Calculated properties

crystal; symmetry; case; theory; remark; ω_max(Γ) [cm⁻¹]; observed
zirconium titanium nitride (ZrTi₂N₃); I4/mmm; +2% biaxial strain in the (001) plane, other dimensions held; GGA-PBEsol; without LO-TO splitting; 600; -
beryllium cadmium zinc telluride (Be₃Cd₂Zn₂Te₇); R3m; -; MACE-MPA-0+D3(BJ) (machine-learned potential); without LO-TO splitting; 492; -
hexagonal diamond (C); -; -; rev-vdW-DF2; without LO-TO splitting; 1297; C (diamond, Fd-3m): highest zone-centre phonon 1332 cm⁻¹ (single crystal, Raman)
Sn4Se5S3; Cm; -; PET-MAD-S 1.6 (machine-learned potential); without LO-TO splitting; 304; -
zinc-blende AlSb; -; +1.5% uniaxial strain along [001]; GGA-PBEsol; without LO-TO splitting; 310; unstrained AlSb (F-43m): highest zone-centre phonon 319 cm⁻¹ (infrared reststrahlen reflectivity)
scandium lead bismuth oxide (ScPb₂BiO₆); Fm3̄m; -; SevenNet-0 (machine-learned potential); without LO-TO splitting; 772; -
sodium lithium sulfide (Na₂LiS₃); Amm2; -; PET-OMat-S+D3(BJ) (machine-learned potential); without LO-TO splitting; 497; -
zinc-blende AlP; -; -; GFN1-xTB (tight binding); without LO-TO splitting; 369; zone-centre TO phonon 13.2 THz